Computed values

Q: What does PET-MAD-S 1.6 (machine-learned potential) give for AlHfN2F [P-6m2]?
A: The volume is 11.3 Å³ per atom.

Q: What does PBEsol give for Pt2CuAl5 intermetallic [Pm]?
A: The density is 8.363 g/cm³, the average nearest-neighbor distance is 2.551 angstrom, the unit-cell parameter a is 4.454 angstrom, the cell length b is 3.063 angstrom, the cell parameter along the c axis is 8.782 angstrom and the lattice angle β of the conventional cell is 102.7 °.

Q: What does SevenNet-l3i5 (machine-learned potential) give for the manganese iron nickel boride Mn4FeNiB4 [C2/m]?
A: The Hill-averaged shear modulus GH is 81.06 GPa, the Hill Young's modulus EH is 212.9 GPa, the ν_VRH is 0.313, the longitudinal sound velocity vl (polycrystalline) is 6.532 km/s, the isotropic aggregate VS is 3.408 km/s and the Debye temperature ΘD from the average sound velocity is 546.1 K.

Task: estimate the PBEsol result for ordered Ge0.625Sn0.375 [P3m1].
Answer: formation energy 0.05 eV/atom

Task: estimate the CHGNet 0.3.0 (machine-learned potential) result for ordered Ge0.5Si1.5C3 [Cm] (remark: doubtful: it relaxed to a cell whose proportions differ from the given one's by over 8%).
Answer: volume 9.6 Å³ per atom

Q: What does PBEsol give for PbSiC2 [P6_3mc]?
A: The wavenumber of the lowest-lying optical phonon at the Brillouin zone centre (negative if imaginary) is 53.65 1/cm.

Q: What does PBE give for ZrTiO4 [Pmmn]?
A: The unit-cell parameter a is 3.478 angstrom, the cell length b is 3.548 angstrom, the cell parameter along the c axis is 10.57 angstrom, the density is 5.169 g/cm³ and the average nearest-neighbor distance is 1.985 angstrom.
As measured, ZrTiO4 (orthorhombic, Pbcn) has a density of 5.15 g/cm³ (theoretical density from unit cell).

Q: What does LAK give for PbSi5C3Ge3 [Cm] (remark: doubtful: it includes the strain energy of another functional's geometry)?
A: The formation energy is 0.35 eV/atom.

Q: What does r2SCAN give for MgSbBiS [P4/nmm] (external pressure of 3 GPa)?
A: The volume is 24.4 Å³ per atom.

Q: What does LDA give for ordered Si1.5Sn0.5C [P3m1] (external pressure of 4 GPa)?
A: The DOS within ~0.2 eV of EF is 0.293 states/eV per atom.

Q: What does PBEsol give for Ti2Ta2Si3Ge [Pmm2] (+1.2% biaxial strain in the (001) plane)?
A: The DOS within ~0.2 eV of EF is 0.520 states/eV per atom, the strain energy is 4.523 meV atom⁻¹ and the average in-plane stress (tensile positive) is 3.725 GPa.

Q: What does PBEsol give for the calcium zirconium cadmium antimonide CaZrCd4Sb4 [P2/m] (-1% biaxial strain parallel to (001))?
A: The maximum first-shell Cd–neighbour separation r_max is 3.167 angstrom and the lattice strain Δd/d0 of the (001) planes is 1.193 %.

Q: What does PBE give for ψ-Au3In2 (+1% biaxial strain parallel to (0001))?
A: The lattice strain Δd/d0 of the (0001) planes is -0.684 %.

Q: What does PET-OMAD-S (machine-learned potential) give for the zirconium ruthenium silicide ZrRuSi [P-62m] (-2% biaxial strain parallel to (0001))?
A: The volume is 15.3 Å³ per atom.
As measured, unstrained ZrRuSi (P-62m) has a volume of 15.78 Å³/atom (diffraction).

Task: estimate the r2SCAN result for Ti2TaNbCo8 intermetallic [R3m] (external pressure of 7.5 GPa).
Answer: DOS within ~0.4 eV of EF 1.277 states/eV per atom

Task: estimate the PBE result for In3Ga2BN6 [P3m1] (at 7.5 GPa).
Answer: unit-cell parameter a 3.257 angstrom, cell parameter along the c axis 16.15 angstrom, density 6.476 g/cm³, average nearest-neighbor distance 1.903 angstrom, minimum distance from B to its nearest neighbors 1.477 angstrom and maximum first-shell B–neighbour separation r_max 1.477 angstrom